Computed values

Q: What does rev-vdW-DF2 give for SnGeSTe (#6)?
A: The bulk modulus is 33 GPa.

Task: estimate the PET-MAD-S 1.6 (machine-learned potential) result for GaIn2NaI4 (#10) (ε_[001] = +1.5%, uniaxial).
Answer: volume 38.2 Å³ per atom

Q: What does PET-OMAD-S (machine-learned potential) give for InScS2 (#166)?
A: The shear modulus (Hill average) is 29.20 GPa, the Young's modulus (Hill average) is 73.82 GPa, the elastic constant C11 is 93.78 GPa, the elastic constant C12 is 24.39 GPa, the elastic constant C13 is 32.59 GPa and the elastic constant C33 is 104.8 GPa.

Q: What does PET-OMat-S (machine-learned potential) give for Hg3Ni2Zr (#191)?
A: The formation energy is 0.26 eV per atom.

Task: estimate the vdW-DF3-opt1 result for PdMoTi2 (#123).
Answer: formation energy -0.46 eV per atom

Q: What does DFT-r2SCAN give for Ba4BiAsO8 (Cmmm) (+1.5% uniaxial strain along [100], other dimensions held) (remark: without LO-TO splitting)?
A: The highest zone-center phonon is 647 cm⁻¹.

Q: What does SevenNet-0 (machine-learned potential) give for AuCu4Sc (#216)?
A: The longitudinal speed of sound in a polycrystal is 4.246 km/s, the transverse speed of sound in a polycrystal is 1.900 km/s and the elastic Debye temperature is 263.8 K.

Task: estimate the MACE-MPA-0 (machine-learned potential) result for Ti4BO (P2/m).
Answer: formation energy -1.09 eV per atom

Task: estimate the DFT-PBEsol result for SnZn2SiSb3P (#1) (remark: doubtful: the gap is so narrow that the bands may be inverted).
Answer: electron effective mass 0.13 electron masses

Q: What does r2SCAN+D3(BJ) give for Bi4As2Se3 (P-3m1)?
A: The electron effective mass is 0.11 electron masses.

Q: What does DFT-PBEsol give for AuScO2 (#194) (-0.5% (0001) biaxial strain)?
A: The strain normal to the (0001) plane is 0.306 %.

Task: estimate the DFT-HSE06 result for TiTaWAl (Pmmm) (remark: without LO-TO splitting).
Answer: highest zone-center phonon 358 cm⁻¹

Experimentally, unstrained FeCo (Pm-3m) has a saturation moment per atom of 2.5 μB (0 K).
Task: estimate the rev-vdW-DF2 result for B2 FeCo (#221) ((110) plane strained biaxially by +2.4%, remaining dimensions unchanged).
Answer: magnetic moment 2.26 μB per atom

When unstrained GeO2 (P42/mnm) is measured, the volume is 9.21 Å³/atom (diffraction).
Q: What does DFT-PBEsol give for tetragonal germanium oxide (ε_[001] = +0.8%, uniaxial)?
A: The volume is 9.5 Å³ per atom.

Q: What does HISS give for Hg3ZnMg2Se3Te3 (#8)?
A: The calculated band gap is 1.18 eV.

Q: What does rVV10 give for LuGeTe3 (#162)?
A: The lowest optical phonon at the zone centre (negative if imaginary) is 35.73 cm⁻¹.